We ran DFT-PBE on B2 rhodium aluminide and found that its bulk modulus B is 196 GPa.

We ran MACE-MPA-0 (machine-learned potential) on AlO₆Sc₃ (space group R3̄) and found that its bulk modulus B is 179 GPa.

We ran MACE-MPA-0 (machine-learned potential) on IrO₄Ru (space group P2₁/c) and found that its bulk modulus B is 270 GPa.

When Cd₂PbSe₃ (space group P3̄m1) is calculated with PET-MAD-S 1.6 (machine-learned potential), the bulk modulus B is 59 GPa.

When MoSe₄W (space group P6̄m2) is calculated with r²SCAN+rVV10, the bulk modulus B is 51 GPa.

When Si₄Ti₃V (space group Pmmm) is calculated with PET-OMAD-S (machine-learned potential), the bulk modulus B is 144 GPa.

When In3Ga2Sb3As2 (space group Imm2) is calculated with PET-OMat-S (machine-learned potential), the bulk modulus B is 43 GPa.

We ran PET-OMat-S (machine-learned potential) on SrY2CoO5 (space group Immm) and found that its bulk modulus B is 111 GPa.

We ran DFT-PBE on fcc ruthenium and found that its bulk modulus B is 308 GPa. Experimentally, Ru (P63/mmc) has a bulk modulus of 310.6 GPa (single crystal, 298 K, Reuss value from single-crystal elastic constants).

We ran PET-MAD-S 1.6 (machine-learned potential) on CHf₂MoN₂ (space group P3m1) and found that its bulk modulus B is 228 GPa.

We ran PBE+D3(BJ) on AsILuRb (space group R3m) and found that its bulk modulus B is 31 GPa.

We ran DFT-PBEsol on AlB₂Sb₃ (space group C222₁) and found that its bulk modulus B is 81 GPa.

We ran Stillinger-Weber (force field) on HgSe₃Te₂Zn₄ (space group R3m) and found that its bulk modulus B is 68 GPa.

We ran PET-OMat-S (machine-learned potential) on NiRu₂Si₆ (space group I4/mmm) and found that its bulk modulus B is 164 GPa.

When RbKAs2F12 (space group P-1) is calculated with DFT-PBEsol, the bulk modulus B is 12 GPa.

We ran DFT-PBEsol on B1 cadmium sulfide and found that its bulk modulus B is 84 GPa. When CdS (P63mc) is measured, the bulk modulus is 61.5 GPa.

When CNVZr (space group P4/mmm) is calculated with DFT-PBEsol (remark: doubtful), the bulk modulus B is 266 GPa.

We ran CHGNet 0.3.0 (machine-learned potential) on WMoS3O (space group P1) and found that its bulk modulus B is 89 GPa.

We ran PET-OMat-S (machine-learned potential) on Co₃Mo₂Ni₃ (space group Pmmm) and found that its bulk modulus B is 232 GPa.

When AlInO₆Sc₂ (space group R3) is calculated with SevenNet-0 (machine-learned potential), the bulk modulus B is 175 GPa.

We ran DFT-PBEsol on LaAg2Al3 (space group P6/mmm) and found that its bulk modulus B is 93 GPa.

We ran DFT-PBEsol on GeSi₃W₂ (space group Cmmm) and found that its bulk modulus B is 222 GPa.

We ran DFT-r2SCAN on NbAs (space group I41md) (on the lattice of NbP) and found that its bulk modulus B is 255 GPa. When NbAs (tetragonal, I41md) is measured, the bulk modulus is 179.6 GPa (powder, 300 K, high-pressure XRD).

We ran SevenNet-l3i5 (machine-learned potential) on CCd₄F₄ (space group I4/mmm) and found that its bulk modulus B is 81 GPa.

When rorisite (CaClF) is calculated with DFT-PBEsol, the bulk modulus B is 60 GPa.

When CdS₆Te₂Zn₇ (space group P3m1) is calculated with Stillinger-Weber (force field), the bulk modulus B is 100 GPa.

We ran PET-OMat-S (machine-learned potential) on Cs2PdI6 (space group Fm-3m) (on the lattice of Rb2PdI6) and found that its bulk modulus B is 11 GPa.

We ran PET-OMAD-S (machine-learned potential) on MgW₂ (space group Fd3̄m) and found that its bulk modulus B is 177 GPa.

We ran DFT-PBEsol on MgSSeZn (space group P3m1) and found that its bulk modulus B is 61 GPa.

We ran PET-OMAD-S (machine-learned potential) on Al₂AsP (space group R3m) and found that its bulk modulus B is 76 GPa.

We ran EAM (force field) on Au₃Ni (space group Pm3̄m) (in the Pt₃Ni lattice) and found that its bulk modulus B is 268 GPa.

We ran MACE-MPA-0 (machine-learned potential) on Na₂NbO₆Ta (space group R3) and found that its bulk modulus B is 111 GPa.